Computed values

Within EAM (force field), Co₄NiAg₃ [R3̄m, rhombohedral] is found to have a volume of 14 Å³/atom. In₈N₃As₄Sb [P3m1, trigonal] was studied in MACE-MPA-0 (machine-learned potential), where its volume equals 25 Å³/atom. Within DFT-PBEsol, TiAg₂Al [P4/mmm, tetragonal] is found to have a volume of 16 Å³/atom. Within DFT (r2SCAN), Ga2Te3 [P61] is found to have a volume of 32 Å³/atom. LaCdIn₅ [P4/mmm, tetragonal] was studied in r2SCAN+SOC, where its volume equals 27 Å³/atom. Within r2SCAN+rVV10, FeIrMnGa [F4̄3m, cubic] is found to have a volume of 13 Å³/atom. Ni2AgCu6Sn3 [Imm2] (at 10 GPa) was studied in SevenNet-0 (machine-learned potential), where its volume equals 14 Å³/atom. Within DFT (r2SCAN), CsBe₄Bi₃ [P4/mmm, tetragonal] is found to have a volume of 25 Å³/atom. Experiment gives C6H4S4 (P21/c) at ambient pressure a volume of 14.38 Å³/atom (290 K, diffraction). Within r2SCAN+D3(BJ), α-tetrathiafulvalene (C₆H₄S₄) [P2₁/c, monoclinic] (at 2 GPa) is found to have a volume of 12 Å³/atom. MgZn₂HgSTe₃ [Pm, monoclinic] was studied in DFT (r2SCAN), where its volume equals 29 Å³/atom. Within BEEF-vdW, C12H4I4Se2S4 [P-1] (at 8 GPa) is found to have a volume of 15 Å³/atom. Experiment gives unstrained RhSn2 (I4/mcm) a volume of 19.37 Å³/atom (diffraction). RhSn2 [Cmce] (+2% uniaxial strain along [100]) was studied in hybrid DFT (HSE06), where its volume equals 20 Å³/atom. In experiments on TiAl2 (Cmmm) at ambient pressure, the volume is 16.09 Å³/atom (diffraction). Within EAM (force field), h-TiAl₂ (at 3 GPa) is found to have a volume of 16 Å³/atom. Within PET-OMat-S (machine-learned potential), Pd₂Al₃ [P6₃/mmc, hexagonal] is found to have a volume of 17 Å³/atom. La2Ag3Pd [Pmm2] was studied in DFT-PBEsol, where its volume equals 23 Å³/atom. Fe₅CoPd₂Ni₂ [P4/mmm, tetragonal] (+1% biaxial strain in the (001) plane) was studied in PET-OMat-S (machine-learned potential), where its volume equals 12 Å³/atom. Within DFT-PBEsol, Cs₆TaNbPo₈ [P4̄3m, cubic] is found to have a volume of 48 Å³/atom. Within hybrid DFT (HSE06), Ba₂PtCoSb₂ [P6̄m2, hexagonal] (remark: doubtful) is found to have a volume of 30 Å³/atom. Zn₄AlGaO₇ [P6₃/mmc, hexagonal] (+1.5% biaxial strain in the (0001) plane) was studied in DFT-PBEsol, where its volume equals 11 Å³/atom. Within DFT-PBEsol, Pd₂Pt₂Cu [Cmcm, orthorhombic] is found to have a volume of 14 Å³/atom. Within CHGNet 0.3.0 (machine-learned potential), TiWO₄ [C2/m, monoclinic] is found to have a volume of 14 Å³/atom. Within DFT-PBEsol, LaBi₄ScO₉ [Cm, monoclinic] is found to have a volume of 15 Å³/atom. Within MACE-MPA-0 (machine-learned potential), PtCoNi₂Si₈ [R3̄m, rhombohedral] (at 6 GPa) is found to have a volume of 14 Å³/atom. Li6TaBiO8 [Fmm2] (-2% uniaxial strain along [010]) was studied in PET-OMat-S+D3(BJ) (machine-learned potential), where its volume equals 10 Å³/atom. Pb₄MgSeTe₄ [I4/mmm, tetragonal] was studied in DFT-PBEsol, where its volume equals 31 Å³/atom. Ga₂CuAgO₄ [P6̄m2, hexagonal] was studied in hybrid DFT (HSE06), where its volume equals 12 Å³/atom. Li2AgAsSeS3 [Cm] (-2.4% biaxial strain in the (100) plane) was studied in DFT (r2SCAN), where its volume equals 21 Å³/atom. Ru₄PtCu₃Al₈ [Amm2, orthorhombic] was studied in optPBE-vdW, where its volume equals 14 Å³/atom. Within DFT-PBEsol, Ta2CoZn [P4/mmm] is found to have a volume of 15 Å³/atom. Sb₈S₉ [R3̄m, rhombohedral] was studied in SevenNet-l3i5+D3(BJ) (machine-learned potential), where its volume equals 24 Å³/atom. Experimentally, HfO2 (P21/c) has a volume of 11.53 Å³/atom (diffraction). hafnium oxide [Pca2₁, orthorhombic] was studied in DFT (r2SCAN), where its volume equals 11 Å³/atom. Within SevenNet-0 (machine-learned potential), Y₃Zn₂Ga [P3̄m1, trigonal] is found to have a volume of 23 Å³/atom.